Simulation summary

We ran HSE06 on PbBr<sub>2</sub> in Cmce (+1% equibiaxial strain in (001), other strain components zero) and found that its computed lowest direct band-gap energy E<sub>dir</sub> is 3.349 eV. In the lab, unstrained PbBr2 (Pnma) shows a band gap of 4.1 eV (8 K, two-photon excitation spectroscopy). We ran PBEsol on MnFeNi<sub>2</sub> in I-4m2 (remark: not the ground state) and found that its magnetization M is 0.54 Bohr magnetons per atom. We ran PBEsol on RbLuAsI in R3m (at a pressure of 2 GPa) and found that its volume change is -5.850 %. We ran PBEsol on Sc<sub>3</sub>BN<sub>4</sub> in Pm and found that its minimum first-shell coordination distance d<sub>min</sub> of B is 1.421 angstrom and its longest B bond length in the first coordination shell is 1.493 angstrom. We ran WC on Cu<sub>2</sub>AuSn in Fm-3m and found that its cell volume per atom is 15.5 A^3/atom. We ran PBEsol on TaNb<sub>4</sub>CN<sub>4</sub> in P-6m2 and found that its DOS within ~0.2 eV of E<sub>F</sub> is 0.302 states/eV per atom. When CuCr2S4 in C2/m is calculated with PBE (remark: not the ground state), the minimum Cu–neighbor distance d<sub>min</sub> is 2.385 angstrom. When beta-Ge<sub>3</sub>N<sub>4</sub> (ε = -2.25% along [1-100], all other strain components zero) is calculated with PET-OMat-S+D3(BJ) (machine-learned potential), the energy relative to the unstrained structure is 5.750 meV/atom and the uniaxial stress σ (positive in tension) is -6.546 GPa. When W<sub>2</sub>MoO<sub>9</sub> in Cmmm (under biaxial strain of -0.8% in the (001) plane) is calculated with PBEsol, the energy relative to the unstrained structure is 3.115 meV/atom and the ⟨σ<sub>∥</sub>⟩ (tension positive) is -3.800 GPa. When Pb<sub>2</sub>ZnSe<sub>3</sub> in P-3m1 is calculated with PET-MAD-S 1.6 (machine-learned potential), the elastic stiffness constant C<sub>11</sub> is 64.71 GPa, the elastic stiffness constant C<sub>12</sub> is 59.32 GPa, the elastic stiffness constant C<sub>13</sub> is 44.08 GPa, the elastic stiffness constant C<sub>33</sub> is 93.39 GPa and the elastic stiffness constant C<sub>44</sub> is 23.30 GPa. We ran HSE06@PBE on CdI2-type MgI<sub>2</sub> in P-3m1 ([1-100], [11-20] shear strain component = +3.38%) and found that its computed lowest direct band-gap energy E<sub>dir</sub> is 4.683 eV. We ran r2SCAN+SOC on Hf<sub>3</sub>Zr in Pmm2 and found that its DOS within ~0.2 eV of E<sub>F</sub> is 0.696 states/eV per atom and its avg. Fermi velocity v<sub>F</sub> is 3.759 10⁵ m/s. When Cs<sub>2</sub>PbF<sub>6</sub> in Fm-3m (at a pressure of 2 GPa) is calculated with r2SCAN (remark: doubtful), the harmonic average of the effective mass of holes over crystal directions is 4.670 m₀. We ran PW91 on cubic Laves phase SrIr<sub>2</sub> and found that its cell volume per atom is 19.5 A^3/atom. When Na2CuBr3 in P-3m1 is calculated with AM05, the average electron effective mass is 0.28 m₀. We ran PET-MAD-S 1.6 (machine-learned potential) on HfSe<sub>2</sub> in Pca2<sub>1</sub> (remark: doubtful: it includes the strain energy of another functional's geometry) and found that its E<sub>f</sub> is -1.36 eV/atom. When IrCo<sub>2</sub>Ni in Pmm2 is calculated with PET-OMat-S (machine-learned potential), the VRH shear modulus G is 100.8 GPa, the E<sub>Hill</sub> is 258.4 GPa, the polycrystalline Poisson's ratio ν (Hill average) is 0.282, the longitudinal wave velocity of the polycrystalline aggregate is 5.084 km s⁻¹, the S-wave velocity of the polycrystalline material is 2.802 km s⁻¹ and the θ<sub>D</sub> from elastic constants is 406.9 K. When KAgBr<sub>2</sub> in P-3m1 (under biaxial strain of -0.75% in the (0001) plane) is calculated with LDA, the computed lowest direct band-gap energy E<sub>dir</sub> is 2.151 eV. We ran PBEsol on YCu2PS2 in I4/mmm and found that its E<sub>f</sub> is -0.54 eV/atom. When Ba<sub>2</sub>TiNbO<sub>6</sub> in P4/mmm (under biaxial strain of +1% in the (001) plane) is calculated with PBE, the a-axis lattice constant is 4.117 angstrom, the lattice constant c is 8.094 angstrom, the ρ is 6.191 g/cm3, the mean nearest-neighbour (NN) spacing is 2.198 angstrom, the minimum first-shell coordination distance d<sub>min</sub> of Nb is 2.023 angstrom and the longest Nb bond length in the first coordination shell is 2.058 angstrom. When 3R-MoS<sub>2</sub> in R3m (+1% equibiaxial strain in (0001), other strain components zero) is calculated with PBE, the harmonic average of the effective mass of holes over crystal directions is 0.651 m₀. Measurements on unstrained MoS2 (2H, P63/mmc) find a hole mass of 0.8 m_e (in the basal plane, 20 K, ARPES). When Hf<sub>2</sub>NbTi<sub>2</sub>C<sub>5</sub> in Imm2 (under biaxial strain of +2% in the (001) plane) is calculated with PBEsol, the DOS within ~0.2 eV of E<sub>F</sub> is 0.231 states/eV per atom, the energy relative to the unstrained structure is 15.86 meV/atom and the ⟨σ<sub>∥</sub>⟩ (tension positive) is 11.18 GPa. We ran PET-OMat-S (machine-learned potential) on In<sub>2</sub>ScAlN<sub>4</sub> in Pm (cell parameters taken from In<sub>2</sub>GaAlN<sub>4</sub>) and found that its lowest q = 0 optical phonon frequency ν<sub>opt</sub> (minus sign if imaginary) is 92.75 cm^-1. When GePbCSn in R3m is calculated with PBE, the cell volume per atom is 23.4 A^3/atom.